With LDA, we obtain for zinc-blende CdS (space group F-43m) a V/N of 24.1 Å³/atom. In experiments on it, the volume is 24.81 Å³/atom (diffraction).

Calculations on AgPdY2 (space group P4/mmm) (under biaxial strain of +2% in the (110) plane) with GGA-PBEsol yield a lowest ω_opt(Γ) (< 0 if imaginary) of 71.99 1/cm.

Calculations on ZnIn2SiN4 (space group I-42m) (on the lattice of ZnIn2GeN4) with GGA-PBEsol (remark: without LO-TO splitting) yield a highest phonon wavenumber at q = 0 (without LO–TO splitting) of 719 1/cm.

Calculations on Ge2Sb2Se5 (space group R3m) with rev-vdW-DF2 yield a lowest ω_opt(Γ) (< 0 if imaginary) of 26.84 1/cm.

Calculations on SnHfS2Te2 (space group P-3m1) with LDA yield a V/N of 24.5 Å³/atom.

Calculations on Pt5Ru (space group Cmmm) with GGA-PBEsol yield a lowest ω_opt(Γ) (< 0 if imaginary) of 102.0 1/cm.

Calculations on ordered Ga0.4Sc0.4Al0.2N (space group R3m) (at 9 gigapascals) with GGA-PBEsol yield a V/N of 9.5 Å³/atom.

With r²SCAN, we obtain for Sc2As (space group P4/nmm) an enthalpy of formation of -1.13 eV per atom.

With OFR2, we obtain for Ti2Hf2CN3 (space group Pmmm) a mean density of states in a window of roughly ±0.2 eV centred on E_F of 0.346 states/eV per atom.

Calculations on CrSi2 (space group Fddd) (under biaxial strain of +1% in the (001) plane) with rev-vdW-DF2 yield a lowest ω_opt(Γ) (< 0 if imaginary) of 176.1 1/cm.

Calculations on Zn3PbSSe3 (space group Pmm2) with r²SCAN yield an enthalpy of formation of -0.70 eV per atom.

Calculations on Zn2PdTa (space group P4/mmm) with HSE yield a calculated band gap of 0.00 eV.

Calculations on Al2InBN4 (space group P-42m) (at 5 gigapascals) with HSE yield a calculated band gap of 3.46 eV.

With GGA-PBEsol, we obtain for InZr4Sc (space group Cmmm) a Debye characteristic temperature from elastic data of 265.2 K.

Calculations on Al3Ga2BiAs6 (space group P3m1) with r2SCAN+SOC (remark: doubtful: the gap is so narrow that the bands may be crossed or inverted) yield a calculated band gap of 0.10 eV.

With DD-r2SCANH, we obtain for palmierite-type V2Ba3O8 a calculated band gap of 6.67 eV. When V2Ba3O8 (R-3m) is measured, the optical gap is 4.0 eV (rhombohedral, fundamental absorption boundary, optical absorption).